| Compound | Space group | Case | Theory | Result | measured |
|---|---|---|---|---|---|
| lead chromium oxide Pb2CrO4 | No. 139 | - | r²SCAN | net spin moment 0.3 μB/atom | - |
| intermetallic Pd2PtCu | No. 123 | - | EAM (force field) | average volume per atom 14 Å3/atom | - |
| calcium palladium nitride CaPdN | No. 123 | - | r2SCAN-L | average volume per atom 16 Å3/atom | - |
| intermetallic MnAu | No. 123 | - | optB88-vdW | net spin moment 0.0 μB/atom | - |
| intermetallic VW | No. 11 | - | GGA-PBEsol | electronic DOS in a window of about ±0.2 eV centered on the Fermi energy 0.872 states/eV per atom; average vF 4.436 10⁵ m/s; ħω_p (directional average) 6.963 eV; ρ0λ averaged over transport directions 6.355 10⁻¹⁶ Ω m²; energy relative to the Cmmm phase -2.87 meV atom⁻¹ | - |
| intermetallic Ni2CuAl3 | No. 65 | - | GAM | calculated bandgap energy 0.0 eV | - |
| In3GaAsSb3 | No. 160 | - | HSE06 | E_form -0.2 eV/atom | - |
| AgBTe2 | C2/m | - | GGA-PBEsol | E_form 0.1 eV/atom | - |
| lithium magnesium phosphide LiMgP | No. 186 | - | HLE16 | electron effective mass 0.44 m0 | - |
| L12 CrPt3 | Pm-3m | +1.5% biaxial strain in the (001) plane | LAK | average volume per atom 16 Å3/atom | unstrained CrPt3 (Pm-3m): volume = 14.52 Å³/atom (diffraction) |
| scandium aluminum nitride Sc2AlN3 | No. 71 | under an applied pressure of 2.5 GPa | r²SCAN | calculated bandgap energy 0.9 eV | - |
| K3RbBeP2 | R3m | - | HSE06 | calculated minimum direct band gap 1.882 eV | - |
| intermetallic Ta3TiRh2 | No. 99 | - | GGA-PBEsol | wavenumber of the lowest-lying optical phonon at the Brillouin zone centre (negative if imaginary) 80.94 cm⁻¹ | - |
| palladium indium fluoride PdIn2F6 | No. 225 | - | DD-RSH-CAM | calculated minimum direct band gap 3.044 eV | - |
| indium gold antimonide InAu2Sb | No. 47 | - | r²SCAN | average volume per atom 23 Å3/atom | - |
| La2Pd4PtAu3Ag2 | No. 6 | - | GGA-PBEsol | average volume per atom 19 Å3/atom | - |